First-principles data

When LiAg6Cd intermetallic (C2/m, #12) is calculated with r2SCAN, the G-modulus is 26 GPa and the Young's modulus is 71 GPa.

We ran r2SCAN on LiMn2Ni9 intermetallic (P4/mmm, #123) and found that its maximum atomic magnetic moment μ_max is 3.51 Bohr magnetons, its magnetic polarization J is 1.11 T, its magnitude of the spin polarization at the Fermi level is 51 % and its energy change from FM to the most stable non-FM ordering is 9 meV per magnetic atom.

We ran r2SCAN on Cd4GeS6 (Cc, #9) and found that its compression modulus is 40 GPa.

We ran HSEsol on AsTeSe2 (P1) and found that its heat of formation is -0.04 eV per atom.

When Ti3GeO8 (C222, #21) is calculated with a model fitted to full electron-phonon transport (PBEsol, on bands fitted to HSE06's), the optimised power factor S²σ for hole doping (directional mean, model calibrated on full matrix elements) is 7.5 μW/(cm K²).

We ran r2SCAN+U on the (101) surface plane of Mo2O4(P2O7) (Pnma, #62) and found that its γ_surf is 0.16 J m⁻².

When α-CsSb (P212121) (temperature: 600, carriers: holes, doping: 19) is calculated with r2SCAN, the second-best-axis μ_p at 600 K computed with AMSET is 0.0 cm2/V·s, the fraction of hole scattering due to polar phonons in the pure crystal at 600 K is 95 %, the polar optical phonon scattering rate of holes in the pure crystal at 600 K is 533.6 per ps, the AMSET-calculated mobility at 600 K for a hole concentration of 10¹⁹ cm⁻³ is 2 cm2/V·s, the electrical conductivity σ computed with AMSET for 10¹⁹ cm⁻³ hole doping at 600 K is 4 S/cm and the maximum p-type power factor along the best axis at 600 K from AMSET is 12.3 μW/(cm K²).

When GaAl2P3 (gallium aluminum phosphide) (Imm2, #44) (temperature: 300, grain: 20, mass of: Ga, mass: 27.0) is calculated with Boltzmann equation in r2SCAN, with Ga's mass set to 27, the average lattice thermal conductivity at room temperature for a grain size of 20 nm (BTE, r2SCAN, atomic mass of one element modified) is 12.90 W/(m·K).

When TaMn2Pd9 intermetallic (I4/mmm, #139) is calculated with r2SCAN, the compression modulus is 173 GPa.

We ran r2SCAN+DMFT at 600 K with a fixed double counting, paramagnetic, with an assumed rate for phonons on Ho2Co12Si7 (holmium cobalt silicide) (P-6, #174) (remark: with mostly assumed scattering) and found that its ρ_DMFT(600 K) is 237 uOhm cm and its thermopower at 600 K from DMFT is -10.4 μV/K.

We ran harmonic phonons in HSE06 (as a correction to r2SCAN's) on Ag2ZrTeO6 (R-3, #148) and found that its ⟨ω_ph⟩ (HSE06) is 317 cm-1, its HSE06 zero-point energy is 59.0 meV/atom, its phonon ω_min over cell-doubling q (HSE06, < 0 if imaginary) is 65 cm-1, its maximum phonon frequency (HSE06) is 844 cm-1, its one-dimensional root-mean-square displacement of zirconium at 0 K (HSE06) is 0.0324 angstrom and its average Zr force constant calculated with the HSE06 hybrid functional is 288 N/m.

When stannite-type Cu2ZnSiTe4 (temperature: 300, grain: 1) is calculated with r2SCAN, the r2SCAN BTE lattice thermal conductivity along c at room temperature is 7.36 W/(m·K).

When the (10-17) surface plane of Sc2BiTe (scandium bismuth telluride) (R-3m, #166) is calculated with r2SCAN, the electron work function is 3.76 eV.

When the (221) surface plane of L12 Ni3Cu is calculated with r2SCAN, the γ_surf is 2.23 J m⁻².

We ran Meep, on r2SCAN on Ti3Mo3B4 (titanium molybdenum boride) (Amm2, #38) and found that its image contrast of the mask's dense lines is 93.6 % and its best focus (BF) difference between two pitches on the photomask is 6.9 nm.

When cubic RbMgF3 is calculated with HSE06, the computed minimum vertical gap between the valence and conduction bands is 9.57 eV.

When Hf5NbC6 (hafnium niobium carbide) (C2/m, #12) is calculated with r2SCAN, the G-modulus is 205 GPa and the Young's modulus is 487 GPa.

When half-Heusler LiZnAs is calculated with Boltzmann equation in r2SCAN+rVV10, the relative coherence contribution to the lattice thermal conductivity at room temperature (BTE, r2SCAN) is 1.01 %, the lattice thermal conductivity anisotropy ratio κ_max/κ_min at room temperature (BTE, r2SCAN) is 1.00, the r2SCAN BTE phonon thermal conductivity κ_ph in the direction of poorest heat conduction at room temperature is 7.30 W/(m·K), the ⟨Γ/ω⟩ (phonon BTE, r2SCAN, 300 K) is 1.36 % and the average lattice thermal conductivity at room temperature from the Boltzmann transport equation with r2SCAN is 7.30 W/(m·K).

We ran r2SCAN, with independent particles on HfZr5N4 (hafnium zirconium nitride) (C2/m, #12) and found that its k_film(365 nm) is 2.23 and its Re(ñ) of the film at 365 nm is 1.99.

When LaYO2(O2) (Cm) is calculated with perturbation theory (r2SCAN), the AMSET input high-frequency relative permittivity is 4.0.

When Ti(NO3)4 (P2_1/c, #14) is calculated with HSE06+D3, the volume is 13.3 Å^3/atom. Measurements on it find a volume of 13.18 Å³/atom (diffraction).

When Ba3Bi4O12 (barium bismuth oxide) (Im-3m, #229) is calculated with r2SCAN, the current spin polarisation (positive for majority spin) is 0.00 %, the minimum plasma energy ħω_p over all directions is 3.16 eV, the largest plasma energy ħω_p along any direction is 3.16 eV, the bulk resistivity times mean free path, ρ_0λ is 44.9 10⁻¹⁶ Ω m², the resistivity × electron MFP, best axis is 44.9 10⁻¹⁶ Ω m² and the resistivity × electron MFP, worst axis is 44.9 10⁻¹⁶ Ω m².

When LiSc3Ru2 intermetallic (P4/mmm, #123) is calculated with linear response in r2SCAN, the total EPC strength is 0.22.

When InSbBr6 (C2) is calculated with r2SCAN+rVV10 with independent particles and HSE06's gap, where absorption reaches 1 per μm (remark: by direct transitions alone, 0.40 eV above the indirect gap), the photon energy at which the absorption coefficient reaches 1 μm⁻¹ is 3.35 eV.